Simulation summary

We ran PBE on PdPtFe2 in Pmmm, No. 47 (in the unit cell of Fe2PtNi) and found that its magnetic moment is 1.55 μB/atom.
In the lab, unstrained Ta2O5 (Pmmm) shows a volume of 12.73 Å³/atom (diffraction). We ran SevenNet-0 (machine-learned potential) on Ta2O5 in Pmmn, No. 59 (-1% axial strain in the [001] direction) and found that its volume is 14.0 Å³/atom.
When Mn6AlSn in P-6m2 is calculated with PET-OMat-S (machine-learned potential) (remark: not the ground state), the bulk modulus is 92 GPa.
We ran PBE on NiCo2Si6 in P-3m1, No. 164 (+1.2% axial strain in the [0001] direction) and found that its volume is 13.1 Å³/atom.
When Fe2MnO4 (Fd-3m) is measured, the ordered moment is 4.6 μB (spinel, powder, for Mn, 4.2 K, mean over tetrahedral A site, about 81% Mn, rest Fe, neutron diffraction). When jacobsite (Fe2MnO4) is calculated with SCAN, the density of states within about 0.4 eV of the Fermi level is 0.133 states/eV per atom, the spin polarisation near the Fermi level is -99.34 % and the largest spin moment on one atom is 4.120 μB.
In the lab, unstrained SrO (phase not stated) shows an electron mass of 0.54 m_e (600 to 700 K, Hall mobility). When SrO in Fm-3m, No. 225 (in the unit cell of BaO) is calculated with PBE, the electron effective mass is 0.31 m_e.
When ordered AlP0.4As0.6 in R3m, No. 160 is calculated with PBEsol (remark: doubtful), the lattice constant c is 48.43 Å.
Measurements on unstrained LiCl (Fm-3m) find a volume of 17.00 Å³/atom (diffraction). When rock salt LiCl (biaxial ε_∥ = +3%, (110) plane) is calculated with PBEsol, the volume is 16.9 Å³/atom.
We ran PBE on CdSc in Pm-3m, No. 221 (in the unit cell of ScRu) and found that its computed band gap is 0.00 eV.
We ran PBEsol on Mn2SeSO8 in Amm2, No. 38 and found that its formation energy is -1.23 eV/atom.
We ran PBE on In2Na2S3 in C2/m, No. 12 (biaxial ε_∥ = +0.8%, (010) plane) and found that its longest distance from In to its first shell of neighbours is 2.778 Å and its strain normal to the (010) plane is -0.414 %.
As measured, InBO3 (R-3c) has a band gap of 5.3 eV (calcite type, powder). When calcite-type InBO3 is calculated with HSE06@PBE, the computed band gap is 4.30 eV.
We ran PBEsol on Ti2ThO6 in C2/c, No. 15 (-1% axial strain in the [010] direction) and found that its static dielectric constant is 33.5.
When Hg4ZnTe5 in R3m is calculated with PET-MAD-S 1.6 (machine-learned potential), the formation energy is -0.28 eV/atom.
When Mo2NbVO10 in P4mm, No. 99 (strained +1.2% in shear between [001] and [100]) is calculated with PBEsol, the magnetic moment is 0.02 μB/atom.
When HfZr3O8 in P-4m2 (+2.4% uniaxial strain along [110]) is calculated with r²SCAN, the volume is 11.4 Å³/atom.